First-principles data

| compound | symmetry | functional | remark | result | experiment |
|---|---|---|---|---|---|
| griceite (LiF) | - | HSE06+D3 | - | theoretical energy gap 12.1 eV | band gap = 13.7 eV (single crystal, optical absorption) |
| Cs2W3O9(TeO3) | P63 | revPBE | - | high-frequency dielectric constant ε$_{∞}$ 4.01 | - |
| wurtzite MgTe | - | DFT-PBEsol | - | E$_{form}$ -0.8 eV per atom | formation enthalpy = -208 kJ/mol (wurtzite (B4), 298 K) |
| B6 Gd1 | Pm$\bar{3}$m | DFT (r2SCAN) | - | bulk modulus B 178 GPa | bulk modulus = 190 GPa (single crystal, 298 K, X-ray compression) |
| half-Heusler TiCoSb | - | r2SCAN+rVV10, corrected for spin-orbit coupling | - | E$_{form}$ -0.7 eV per atom | - |
| rock salt EuO | - | vdW-DF3-opt2 | - | longitudinal sound velocity 4.75 km/s; transverse sound velocity 2.78 km/s; Debye characteristic temperature 364 K | Debye temperature = 353 K |
| monoclinic B2S3 | P21/c | rev-vdW-DF2 | - | E$_{form}$ -0.4 eV per atom | formation enthalpy = -60.4 kcal/mol (298.15 K, crystalline) |
| C14 GdRu$_{2}$ | - | revPBE+D3 | - | magnetization M 2.3 μ_B/atom | saturation moment per atom = 2.1 μB (MgZn2 type, 0 K) |
| K2 O3 Si1 | P2$_{1}$/c | vdW-DF2 | - | lattice constant a 6.359 Å; b 12.946 Å; c-axis lattice parameter 15.991 Å; ∠(a, c) 107.40 degrees | - |
| Ho1 Pt3 | Pm$\bar{3}$m | optB88-vdW | - | lattice constant a 4.111 Å | a = 4.058 Å (ordered Cu3Au type) |
| kagome Fe$_{3}$Sn$_{2}$ | - | r2SCANh | - | lattice constant a 5.350 Å; c-axis lattice parameter 20.477 Å | a = 5.344, c = 19.845 Å (rhombohedral) |
| Al1 Cl1 O1 | Pmmn | RPBE | it relaxed far from the starting structure | cell volume per atom 18 Å3/atom | volume = 16.71 Å³/atom (diffraction) |